First-principles data

When CsAgHgSe2 [I-4m2] is calculated with r2SCAN0, the calculated lowest direct band-gap energy E_dir is 1.928 eV. When VPd3 [Pm-3m] (+2.25% uniaxial strain along [111], other dimensions held) is calculated with LAK (remark: not the ground state), the D(E) averaged from about 0.2 eV below to about 0.2 eV above EF is 1.246 states/eV per atom, the mean Fermi speed is 2.549 10⁵ m/s, the spin polarisation of the electronic states near the Fermi level is 75.78 % and the highest spin moment of any atom is 1.867 μB. When strontium orthostannate [Pbam, no. 55] is calculated with r2SCAN, the ρ is 5.734 g cm⁻³, the nearest-neighbor distance averaged over all atoms is 2.202 Å, the a is 6.089 Å, the unit-cell parameter b is 10.10 Å, the unit-cell parameter c is 3.372 Å and the mean Sr–neighbor distance (7 nearest neighbors) is 2.575 Å. We ran GAM on NaIn3P2Te2 [P-4m2, no. 115] (at the lattice parameters of AgIn3P2Te2) and found that its min. optical phonon freq. at Γ (imag. as negative) is 32.99 cm^-1. When PtPd5As [P4/mmm, no. 123] is calculated with SevenNet-0 (machine-learned potential), the min. optical phonon freq. at Γ (imag. as negative) is 61.28 cm^-1. We ran r2SCAN+D3(BJ) on SnInPSe [P3m1, no. 156] and found that its me* is 0.09 m0. We ran PET-OMat-S (machine-learned potential) on CaSnN2 [I-42d, no. 122] (remark: doubtful: it relaxed to a cell whose proportions differ from the given one's by over 8%) and found that its isotropic shear modulus μ (Hill approximation) is 34.57 GPa, its Young's modulus E in the Hill approximation is 91.02 GPa, its second-order elastic constant C11 is 188.6 GPa, its second-order elastic constant C12 is 66.66 GPa, its second-order elastic constant C13 is 79.44 GPa and its second-order elastic constant C33 is 68.69 GPa. When zircon-type scandium phosphate [I41/amd, no. 141] is calculated with r2SCAN, the ρ is 3.686 g cm⁻³, the nearest-neighbor distance averaged over all atoms is 1.639 Å, the a is 6.592 Å, the unit-cell parameter c is 5.802 Å and the mean P–neighbor distance (4 nearest neighbors) is 1.535 Å. Experiment gives it a density of 3.7 g/cm³ (tetragonal) and a = 6.574, c = 5.791 Å (diffraction). We ran TM on ScCu2Ga [P4/mmm, no. 123] and found that its D(E) averaged from about 0.2 eV below to about 0.2 eV above EF is 0.420 states/eV per atom and its mean Fermi speed is 5.340 10⁵ m/s. We ran AM05 on MnFeB2 [Amm2] and found that its calculated electronic band gap is 0.00 eV. We ran PBEsol on CsK2RbAu2P2 [Pm] (-1% biaxial strain in the (001) plane) (remark: without LO-TO splitting) and found that its highest-frequency Γ mode without LO–TO splitting is 314 cm^-1. We ran PBEsol on La2PtAl3 [R-3m] and found that its min. optical phonon freq. at Γ (imag. as negative) is 82.25 cm^-1.